Q: What does TPSS give for TiNbO4 (I-4m2) (-1.6% uniaxial strain along [110])?
A: The density of states within about 0.2 eV of the Fermi energy is 0.524 states/eV per atom, the spin polarization near EF is 74.25 % and the largest on-site spin moment is 0.473 μB.

Q: What does LDA give for NaMnBi (P4/nmm)?
A: The electron effective mass is 1.22 m₀.

Q: What does rev-vdW-DF2 give for Ge2SbAlSe5 (P3m1)?
A: The ΔEf is -0.40 eV per atom.

Q: What does non-SCC DFTB (tight binding) give for 4H-SiC (+0.8% uniaxial strain along [1-100]) (remark: without LO-TO splitting)?
A: The top zone-centre optical mode is 795 1/cm.
Measurements on unstrained SiC (3C (zinc blende), F-43m) find a highest zone-centre phonon of 797.5 cm⁻¹ (292 K, FTIR reflectance).

Q: What does LAK give for W3MoSi8 (C2/m) (remark: doubtful: it includes the strain energy of another functional's geometry)?
A: The ΔEf is -0.26 eV per atom.

Task: estimate the PBE result for Hg4SnGeSe8 (C2) (+3.6% uniaxial strain along [010]).
Answer: distance from tin to the furthest atom in its first coordination sphere 2.587 Å and avg. transverse strain εT -0.890 %

Task: estimate the PBE result for ScBiAl2O6 (R3) (+0.8% uniaxial strain along [1-100]) (remark: doubtful).
Answer: hole effective mass mh* harmonically averaged over directions 1.619 m₀

Q: What does PBEsol give for MnCoPdNi (Pmm2)?
A: The cell length a is 2.630 Å, the b-axis length is 3.562 Å, the c-axis lattice parameter is 5.199 Å, the ρ is 9.512 g cm⁻³, the avg. NN distance rNN is 2.460 Å and the shortest Mn nearest-neighbour distance is 2.412 Å.

Task: estimate the PBE result for Au2AgSn (Amm2).
Answer: density of states within about 0.2 eV of the Fermi energy 0.282 states/eV per atom

Q: What does PBE give for NbVN2 (P-6m2)?
A: The average volume per atom is 9.8 Å^3/atom.

Task: estimate the PET-OMat-S (machine-learned potential) result for Zr2NbN3 (P-3m1).
Answer: average volume per atom 11.7 Å^3/atom

Q: What does PBEsol give for Zn4SnS6 (Cc)?
A: The mean Sn-site bond distance (CN = 4) is 2.330 Å.

Task: estimate the PBE result for an ultrathin sheet of WMoS4 (+0.75% biaxial strain in its plane).
Answer: avg. NN distance rNN 2.419 Å, distance between the outermost atomic planes 3.119 Å, shortest Mo nearest-neighbour distance 2.421 Å and distance from molybdenum to the furthest atom in its first coordination sphere 2.428 Å

Q: What does PBE give for Mg2HfSiO6 (R3)?
A: The calculated E_gap is 4.80 eV.

Task: estimate the PBEsol result for Cr4ZrMo3N8 (Cm) (-3.6% uniaxial strain along [010]).
Answer: distance from zirconium to the furthest atom in its first coordination sphere 2.277 Å and avg. transverse strain εT 0.901 %

Task: estimate the PBE result for TlI (Fm-3m).
Answer: calculated lowest direct band-gap energy E_dir 2.200 eV
As measured, TlI (Cmcm) has a band gap of 2.79 eV.